hexagonal HfPdGe (space group P6̄m2, no. 187) by DFT (PBEsol) (remark: without LO-TO splitting) -> highest zone-center phonon frequency 245 cm⁻¹
AlP (space group P42/mnm) by PET-OMat-S (machine-learned potential) (remark: without LO-TO splitting) -> highest zone-center phonon frequency 454 cm⁻¹
L12 Pt₃In (space group Pm3̄m, no. 221) by SG4 (remark: without LO-TO splitting) -> highest zone-center phonon frequency 190 cm⁻¹
monoclinic CsRbGe₂F₆ (space group Pm, no. 6) by HSE06 hybrid DFT (remark: without LO-TO splitting) -> highest zone-center phonon frequency 563 cm⁻¹
rhombohedral BaSiF (space group R3̄m, no. 166) by SevenNet-l3i5 (machine-learned potential) (remark: without LO-TO splitting) -> highest zone-center phonon frequency 254 cm⁻¹
orthorhombic PbSi₃CGe₃ (space group Pmm2, no. 25) by r2SCAN meta-GGA (remark: without LO-TO splitting) -> highest zone-center phonon frequency 749 cm⁻¹
hexagonal aluminum diboride (AlB₂) (space group P6/mmm, no. 191), -0.5% axial strain in the [0001] direction by r2SCAN meta-GGA (remark: without LO-TO splitting) -> highest zone-center phonon frequency 1003 cm⁻¹ [measured: unstrained AlB2 (hexagonal AlB2-type, P6/mmm): highest zone-centre phonon 980 cm⁻¹ (Raman scattering)]
cubic PdSiTe (space group F4̄3m, no. 216) by DFT (PBEsol) (remark: without LO-TO splitting) -> highest zone-center phonon frequency 164 cm⁻¹
L12 Pd3Sn (space group Pm-3m), +1% biaxial strain in the (110) plane by MACE-MPA-0 (machine-learned potential) (remark: without LO-TO splitting) -> highest zone-center phonon frequency 187 cm⁻¹
rhombohedral Al₇PAs₅Sb (space group R3m, no. 160) by PET-OMat-S (machine-learned potential) (remark: without LO-TO splitting) -> highest zone-center phonon frequency 420 cm⁻¹
cubic stannic oxide (space group Pa3̄, no. 205), +0.5% axial strain in the [111] direction by rigid-ion Morse (force field) (remark: without LO-TO splitting) -> highest zone-center phonon frequency 773 cm⁻¹ [measured: unstrained SnO2 (rutile, P42/mnm): highest zone-centre phonon 776 cm⁻¹ (single crystal, B2g, Raman)]
ScCuS2 (space group P-421m) by HSE06 hybrid DFT (remark: without LO-TO splitting) -> highest zone-center phonon frequency 363 cm⁻¹
rhombohedral AgInSn (space group R3̄m, no. 166) by PET-OMAD-S (machine-learned potential) (remark: without LO-TO splitting) -> highest zone-center phonon frequency 142 cm⁻¹
tetragonal Ta₂W₂Re (space group I4mm, no. 107) by HSE06 hybrid DFT (remark: without LO-TO splitting) -> highest zone-center phonon frequency 220 cm⁻¹
NaCl-type gallium(II) telluride, -2% axial strain in the [111] direction by HISS+SOC (remark: without LO-TO splitting) -> highest zone-center phonon frequency 69 cm⁻¹ [measured: unstrained GaTe (C2/m): highest zone-centre phonon 284 cm⁻¹ (Raman scattering)]
monoclinic In₃GaP₃As (space group Cm, no. 8), (001) in-plane biaxial strain of +2.4%, no out-of-plane cell relaxation by r2SCAN meta-GGA (remark: without LO-TO splitting) -> highest zone-center phonon frequency 323 cm⁻¹
Ni2Ge (space group P63/mmc) by DFT-LDA (remark: without LO-TO splitting) -> highest zone-center phonon frequency 307 cm⁻¹
MgY2ScO (space group P4/mmm) by HISS (remark: doubtful: it relaxed to a cell whose proportions differ from the given one's by over 8%; without LO-TO splitting) -> highest zone-center phonon frequency 486 cm⁻¹
monoclinic TiPt₃S₃Se₅ (space group Pm, no. 6), in the ZrPt₃S₃Se₅ lattice by r2SCAN+D3(BJ) (remark: without LO-TO splitting) -> highest zone-center phonon frequency 369 cm⁻¹
Zn3Sn2SiP6 (space group C2) by PET-OMat-S (machine-learned potential) (remark: without LO-TO splitting) -> highest zone-center phonon frequency 450 cm⁻¹
orthorhombic Ta₃P₅ (space group Cmcm, no. 63), (010) in-plane biaxial strain of +3%, no out-of-plane cell relaxation by DFT (PBEsol) (remark: doubtful: this method may have relaxed the cell to another structure than the given one; without LO-TO splitting) -> highest zone-center phonon frequency 431 cm⁻¹
monoclinic SrTaP₂O₈ (space group C2/m, no. 12), biaxial ε∥ = +2%, (001) plane by PET-OMAD-S (machine-learned potential) (remark: without LO-TO splitting) -> highest zone-center phonon frequency 1164 cm⁻¹
Ag2In2SeS3 (space group C2), +1.5% biaxial strain in the (001) plane by HSE12 (remark: without LO-TO splitting) -> highest zone-center phonon frequency 324 cm⁻¹
YInO3 (space group Pnma), +0.8% biaxial strain in the (010) plane by r2SCAN+D3(BJ) (remark: without LO-TO splitting) -> highest zone-center phonon frequency 620 cm⁻¹ [measured: unstrained YInO3 (P63cm): highest zone-centre phonon 611 cm⁻¹ (powder, 295 K, Raman)]